Simulation summary

palmierite-type Ba3Nb2O8 (uniaxial strain ε = +1.5% along [1-100]) was studied in r2SCAN, where its cell length a equals 6.121 Å, its lattice parameter c equals 21.28 Å, its calculated density equals 5.288 g/cm3, its average nearest-neighbor distance equals 2.030 Å, its shortest Ba–X distance (X in the first shell) equals 2.564 Å and its longest center-to-vertex distance in the Ba coordination polyhedron equals 2.789 Å. In the lab, unstrained Ba3Nb2O8 (R-3m) shows a = 6.048, c = 21.289 Å (diffraction).
TiMo [R-3m, #166] was studied in r2SCAN, where its cell length a equals 3.039 Å, its lattice parameter c equals 12.15 Å, its calculated density equals 7.373 g/cm3, its average nearest-neighbor distance equals 2.679 Å, its shortest Mo–X distance (X in the first shell) equals 2.679 Å and its longest center-to-vertex distance in the Mo coordination polyhedron equals 3.039 Å.
Zn5S3Se2 [R3m, #160] (uniaxial strain ε = +1% along [1-100]) was studied in PBE, where its cell length a equals 3.957 Å, its lattice parameter c equals 48.18 Å, its calculated density equals 4.461 g/cm3, its average nearest-neighbor distance equals 2.390 Å, its shortest Zn–X distance (X in the first shell) equals 2.354 Å and its longest center-to-vertex distance in the Zn coordination polyhedron equals 2.489 Å.
Within PBE+U, Cs6TiCrO7 [Pc, #7] is found to have a cell length a of 7.313 Å, a b of 10.01 Å, a lattice parameter c of 12.38 Å and a lattice parameter β (conventional cell) of 124.7 °.
Si3C2Ge [I-4m2, #119] (uniaxial strain ε = +0.8% along [110]) was studied in PBEsol, where its cell length a equals 3.270 Å, its lattice parameter c equals 14.78 Å, its calculated density equals 3.803 g/cm3, its average nearest-neighbor distance equals 1.992 Å, its shortest Ge–X distance (X in the first shell) equals 2.318 Å and its longest center-to-vertex distance in the Ge coordination polyhedron equals 2.318 Å.
Within PBEsol, Nb4AlC3 MAX phase (uniaxial strain ε = +1.5% along [1-100]) is found to have a cell length a of 3.153 Å, a lattice parameter c of 24.01 Å, a calculated density of 7.046 g/cm3, an average nearest-neighbor distance of 2.268 Å, a shortest C–X distance (X in the first shell) of 2.149 Å and a longest center-to-vertex distance in the C coordination polyhedron of 2.253 Å. In experiments on unstrained Nb4AlC3 (413 MAX phase, P63/mmc), a = 3.123, c = 24.109 Å and the density is 7.09 g/cm³ (theoretical density from lattice parameters).
Within LDA, Hg2Zn3SeTe4 [Imm2] (+1.5% biaxial strain in the (001) plane) is found to have a cell length a of 4.369 Å, a b of 4.387 Å, a lattice parameter c of 29.91 Å, a calculated density of 6.873 g/cm3, an average nearest-neighbor distance of 2.624 Å and a shortest Zn–X distance (X in the first shell) of 2.488 Å.
Within PBE, Cd6S3Se2Te [P31m] (-1.5% uniaxial strain along [1-100]) is found to have a cell length a of 7.441 Å, a lattice parameter c of 7.117 Å, a calculated density of 5.085 g/cm3, an average nearest-neighbor distance of 2.611 Å, a shortest Cd–X distance (X in the first shell) of 2.569 Å and a longest center-to-vertex distance in the Cd coordination polyhedron of 2.845 Å.
Within PBEsol, B2 RuAl [Pm-3m, #221] is found to have a cell length a of 2.976 Å, a calculated density of 8.070 g/cm3, an average nearest-neighbor distance of 2.577 Å, a shortest Ru–X distance (X in the first shell) of 2.577 Å and a longest center-to-vertex distance in the Ru coordination polyhedron of 2.577 Å. In experiments on it, a = 2.992 Å (diffraction) and the density is 7.95 g/cm³ (B2).
CdZnSSe [Cm, #8] (+1.5% (010) biaxial strain) was studied in PBE, where its cell length a equals 15.50 Å, its b equals 4.049 Å, its lattice parameter c equals 9.992 Å, its calculated density equals 4.759 g/cm3, its average nearest-neighbor distance equals 2.460 Å and its shortest Cd–X distance (X in the first shell) equals 2.560 Å.
Within PBE, MgZn2O3 [Cmc2_1, #36] is found to have a cell length a of 3.300 Å, a b of 17.05 Å, a lattice parameter c of 5.255 Å, a calculated density of 4.562 g/cm3 and an average nearest-neighbor distance of 1.992 Å.
Ni3In2 [R-3m] was studied in PBE, where its cell length a equals 5.289 Å, its lattice parameter c equals 19.37 Å, its calculated density equals 8.613 g/cm3, its average nearest-neighbor distance equals 2.605 Å, its shortest In–X distance (X in the first shell) equals 2.649 Å and its longest center-to-vertex distance in the In coordination polyhedron equals 2.728 Å.